## Al3As2Sb (I-4m2)
PET-OMat-S (machine-learned potential) results
remark: without LO-TO splitting
top zone-centre optical mode: 360 1/cm

## Cs4Na2PAs (P-6m2)
r2SCAN meta-GGA results
remark: without LO-TO splitting
top zone-centre optical mode: 160 1/cm

## chalcostibite CuSbS2, +1.5% strain applied along the [100] axis
r2SCAN meta-GGA results
remark: without LO-TO splitting
top zone-centre optical mode: 338 1/cm
experiment: CuSbS2 (orthorhombic chalcostibite, Pnma): highest zone-centre phonon 332 cm⁻¹ (film, Raman spectroscopy)

## ZnSiAs2 (R3m), under biaxial strain of -2% in the (11-20) plane
PET-MAD-S 1.6 (machine-learned potential) results
remark: without LO-TO splitting
top zone-centre optical mode: 464 1/cm